First-principles data

When mercury telluride (F-43m) is calculated with r2SCAN+rVV10, the cell volume per atom is 35 A^3/atom. In the lab, it shows a volume of 34.01 Å³/atom (diffraction). We ran r2SCAN meta-GGA on CoMnLiGe (F-43m) and found that its cell volume per atom is 12 A^3/atom.